Simulation summary

PET-OMat-S (machine-learned potential) predicts that FeSeS in P213, cubic has a lowest zone-centre optic mode frequency (negative when imaginary) of 155.2 cm-1. hybrid DFT (HSE06) gives MgTiIrAl in F-43m (remark: doubtful: it includes the strain energy of another functional's geometry) a ΔE_f of -0.80 eV/atom. DFT (r2SCAN) gives an As atom occupying a S lattice site (next to 1 Sb) in Rb2Ba3Cu2Sb2S10 in P-1, triclinic (sublattice concentration 1/20) a ΔE_sub of 2.54 eV. DFT-PBEsol predicts that the (100) facet of Cs4RuO4 in I4/m, tetragonal (17.0 Å thick) (remark: not the ground state) has a total magnetic moment per atom of 0.22 μB/atom. hybrid DFT (HSE06) gives Ga substituting for Si (site 4 of 4) in PtSi4P4 in P1 (1 in 16) a ΔE_sub of -0.14 eV. DFT (r2SCAN) predicts that the (100) facet of CrPd8 in I4/mmm, tetragonal (16.4 Å thick) (remark: not the ground state) has a calculated energy band gap of 0.00 eV. DFT-PBEsol gives a Sn atom occupying an As lattice site (site 2 of 2) in Ti3Ni4As4 in I-42m, tetragonal (sublattice concentration 1/12) a ΔE_sub of 1.42 eV. hybrid DFT (HSE06) predicts that Ba2HfNbO6 in Fm-3m (remark: doubtful: it includes the strain energy of another functional's geometry) has a ΔE_f of -3.22 eV/atom. DFT-PBEsol gives the (100) facet of PdAu3In2 in C2/m, monoclinic (5.9 Å thick) a mean NN distance of 2.736 Å, a film thickness t from the outermost nuclear positions of 5.203 Å and a minimum interatomic distance of 2.673 Å. r2SCAN+SOC gives the (10-10) facet of HfNb2C3 in P-3m1, trigonal (11.0 Å thick) a density of states N(E) averaged over approximately E_F ± 0.2 eV of 0.256 states/eV per atom. DFT (LDA) gives SrIrRhO6 in P312, trigonal (remark: doubtful: it includes the strain energy of another functional's geometry) a ΔE_f of -1.70 eV/atom. DFT (r2SCAN) gives CrB in Cmcm a V/N of 8.2 A^3/atom. As measured, it has a volume of 8.55 Å³/atom (diffraction).